Calculated properties

We ran PBEsol on Cs2PbBrI3 (Immm) and found that its average volume per atom is 49 Å³ per atom.
When KMgPCl₆ (No. 149) ((10-10)-plane biaxial strain: +3.6%) is calculated with vdW-DF3-opt1, the average volume per atom is 27 Å³ per atom.
When TiRhCuGa (No. 216) is calculated with PBEsol, the average volume per atom is 14 Å³ per atom.
When ordered Mg₀.₂₅Cd₀.₇₅Te (No. 12) is calculated with PET-OMat-S (machine-learned potential), the average volume per atom is 29 Å³ per atom.
We ran HISS on PtRuCuAl (No. 131) (remark: doubtful) and found that its average volume per atom is 13 Å³ per atom.
When CoAl7 (Fm-3m) is calculated with LDA, the average volume per atom is 14 Å³ per atom.
When BaAg₂Sn₃ (No. 191) is calculated with LDA, the average volume per atom is 26 Å³ per atom.
When PbCdS2 (Amm2) is calculated with rev-vdW-DF2, the average volume per atom is 24 Å³ per atom.
We ran PBEsol on TiIrCu (Cmcm) (at 2.5 GPa) and found that its average volume per atom is 14 Å³ per atom.
We ran HSE06 on PtGe (P213) and found that its average volume per atom is 16 Å³ per atom. Experiment gives PtGe (Pnma) a volume of 16.08 Å³/atom (diffraction).
We ran r²SCAN+rVV10 on cotunnite-type SnCl2 (Pnma) and found that its average volume per atom is 26 Å³ per atom. Measurements on SnCl2 (Pnma) find a volume of 26.49 Å³/atom (diffraction).
We ran PET-MAD-S 1.6 (machine-learned potential) on FrK₃I₄ (No. 65) and found that its average volume per atom is 50 Å³ per atom.